| compound | symmetry | case | measured | functional | remark | result |
|---|---|---|---|---|---|---|
| GaVI2Br | Cmcm | (010) slab, against: Si | - | r2SCAN+rVV10 | - | depth of the valence band maximum below the vacuum level in semilocal DFT 4.58 eV; electron affinity (semilocal DFT) 3.13 eV |
| Y3O3(OH)Se | R-3m | (0001) surface | - | r2SCAN+rVV10 | - | depth of the valence band maximum below the vacuum level in semilocal DFT 2.39 eV; electron affinity (semilocal DFT) -0.14 eV |
| WMoO6 | P21/c | (001) slab | - | r2SCAN+rVV10 | - | depth of the valence band maximum below the vacuum level in semilocal DFT 8.44 eV; electron affinity (semilocal DFT) 6.27 eV |
| CaAlGeN3 | P21 | (101) slab | - | r2SCAN+rVV10 | - | depth of the valence band maximum below the vacuum level in semilocal DFT 5.35 eV; electron affinity (semilocal DFT) 1.52 eV |
| GeWO4 | C2/m | (20-1) slab, against: TiO2 | - | r2SCAN+rVV10 | - | depth of the valence band maximum below the vacuum level in semilocal DFT 4.36 eV; electron affinity (semilocal DFT) 4.13 eV |
| Sc2HfO5 | P-1 | (-112) surface, against: GaAs | - | DFT-r2SCAN | - | depth of the valence band maximum below the vacuum level in semilocal DFT 6.80 eV; electron affinity (semilocal DFT) 2.33 eV |
| Ba4MgTeO8 | Cmmm | (100) slab | - | r2SCAN+rVV10 | - | depth of the valence band maximum below the vacuum level in semilocal DFT 3.43 eV; electron affinity (semilocal DFT) 0.48 eV |
| BaSiBO4F | P21/c | (110) slab | - | DFT-r2SCAN | about 0.4 eV more on a face of like energy | depth of the valence band maximum below the vacuum level in semilocal DFT 5.79 eV; electron affinity (semilocal DFT) -0.26 eV |
| Li6TeS2 | Immm | (101) surface | - | DFT-r2SCAN | - | depth of the valence band maximum below the vacuum level in semilocal DFT 4.29 eV; electron affinity (semilocal DFT) 1.39 eV |
| Cs8TaNbAs2S6 | P1 | (10-1) slab | - | r2SCAN+rVV10 | about 0.4 eV more on a face of like energy | depth of the valence band maximum below the vacuum level in semilocal DFT 2.96 eV; electron affinity (semilocal DFT) 0.91 eV |
| Rb3Li2ZnAsTe2 | Pmmn | (001) surface | - | r2SCAN+rVV10 | - | depth of the valence band maximum below the vacuum level in semilocal DFT 2.00 eV; electron affinity (semilocal DFT) 0.41 eV |
| TlBi5B10O24 | P-1 | (001) slab | - | r2SCAN+rVV10 | - | depth of the valence band maximum below the vacuum level in semilocal DFT 8.35 eV; electron affinity (semilocal DFT) 6.02 eV |
| Li6Ba8Mg2NF23 | Imm2 | (011) slab | - | DFT-r2SCAN | from the mean of two faces 0.5 eV apart | depth of the valence band maximum below the vacuum level in semilocal DFT 2.48 eV; electron affinity (semilocal DFT) -0.10 eV |
| BaTeSe2 | P-421m | (100) slab | - | r2SCAN+rVV10 | about 1.3 eV less on a face of like energy | depth of the valence band maximum below the vacuum level in semilocal DFT 5.66 eV; electron affinity (semilocal DFT) 4.32 eV |
| Zn4Se3Cl2 | P21 | (001) slab | - | r2SCAN+rVV10 | - | depth of the valence band maximum below the vacuum level in semilocal DFT 6.55 eV; electron affinity (semilocal DFT) 4.55 eV |
| palmierite-type Ba3Nb2O8 | R-3m | (10-11) surface | - | r2SCAN+rVV10 | about 1.4 eV more on a face of like energy | depth of the valence band maximum below the vacuum level in semilocal DFT 5.02 eV; electron affinity (semilocal DFT) -0.21 eV |
| LiAuF6 | R-3 | (01-12) slab | - | r2SCAN+rVV10 | - | depth of the valence band maximum below the vacuum level in semilocal DFT 9.99 eV; electron affinity (semilocal DFT) 7.37 eV |
| Rb2ScInO4 | P-3m1 | (10-12) slab | - | DFT-r2SCAN | about 0.8 eV less on a face of like energy | depth of the valence band maximum below the vacuum level in semilocal DFT 4.76 eV; electron affinity (semilocal DFT) 1.43 eV |
| HgOS | P21 | (100) slab | - | r2SCAN+rVV10 | a learned potential puts a cut that couldn't be used 0.21 J/m² lower; the crystal distorts in a learned potential | depth of the valence band maximum below the vacuum level in semilocal DFT 6.52 eV; electron affinity (semilocal DFT) 5.25 eV |
| BSe | P63mc | (0001) slab | - | r2SCAN+rVV10 | - | depth of the valence band maximum below the vacuum level in semilocal DFT 4.77 eV; electron affinity (semilocal DFT) 2.89 eV |
| KInS2 | I4/mcm | (110) surface, against: water | - | r2SCAN+rVV10 | about 2.7 eV more on a face of like energy | depth of the valence band maximum below the vacuum level in semilocal DFT 3.83 eV; electron affinity (semilocal DFT) 1.01 eV |
| Li4Ho3ScTe8 | R-3m | (01-12) surface, against: TiO2 | - | r2SCAN+rVV10 | 4f levels left out | depth of the valence band maximum below the vacuum level in semilocal DFT 4.90 eV; electron affinity (semilocal DFT) 3.89 eV |
| chalcopyrite LiAlTe2 | - | (101) slab, atoms: as cut, against: water | - | r2SCAN+rVV10 | from the mean of two faces 1.6 eV apart | depth of the valence band maximum below the vacuum level in semilocal DFT 4.98 eV; electron affinity (semilocal DFT) 2.31 eV |
| CsK2Sb | Fm-3m | (100) slab | CsK2Sb (Fm-3m): ionisation energy = 2.1 eV (film); CsK2Sb (cubic, Fm-3m): electron affinity = 1.1 eV (p-type) | r2SCAN+rVV10 | - | depth of the valence band maximum below the vacuum level in semilocal DFT 1.77 eV; electron affinity (semilocal DFT) 0.01 eV |
| CsCu2VS4 | Ama2 | (010) surface | - | r2SCAN+rVV10 | - | depth of the valence band maximum below the vacuum level in semilocal DFT 4.14 eV; electron affinity (semilocal DFT) 2.84 eV |
| alpha-PbO2-type GeO2 | Pbcn | (100) surface | - | r2SCAN+rVV10 | - | depth of the valence band maximum below the vacuum level in semilocal DFT 9.27 eV; electron affinity (semilocal DFT) 6.38 eV |
| Ge5O(AsO4)6 | R-3 | (11-20) slab | - | r2SCAN+rVV10 | - | depth of the valence band maximum below the vacuum level in semilocal DFT 10.40 eV; electron affinity (semilocal DFT) 6.78 eV |
| BiCuF8 | P-1 | (001) slab | - | r2SCAN+rVV10 | - | depth of the valence band maximum below the vacuum level in semilocal DFT 11.08 eV; electron affinity (semilocal DFT) 9.23 eV |
| Li2BaBi4O12 | C2/m | (001) surface | - | r2SCAN+rVV10 | - | depth of the valence band maximum below the vacuum level in semilocal DFT 7.39 eV; electron affinity (semilocal DFT) 5.71 eV |
| Tl(SO4)F | C2/c | (110) slab, atoms: as cut | - | r2SCAN+rVV10 | - | depth of the valence band maximum below the vacuum level in semilocal DFT 10.11 eV; electron affinity (semilocal DFT) 7.63 eV |
| B1 BaTe | - | (100) slab | BaTe (cubic, Fm-3m): ionisation energy = 4.8 eV (298 K, photoelectric threshold), electron affinity = 1.43 eV (298 K) | r2SCAN+rVV10 | - | depth of the valence band maximum below the vacuum level in semilocal DFT 4.58 eV; electron affinity (semilocal DFT) 2.66 eV |
| Cd3Te2Se | Cc | (010) slab, atoms: as cut, against: InP | - | r2SCAN+rVV10 | - | depth of the valence band maximum below the vacuum level in semilocal DFT 5.15 eV; electron affinity (semilocal DFT) 4.11 eV; E_CBM − E_CBM(InP) at the semi-local DFT level 0.21 eV; hole barrier ΔE_v from InP with a semi-local functional -0.23 eV; lowest charge injection barrier from InP with no hybrid-functional correction -0.23 eV |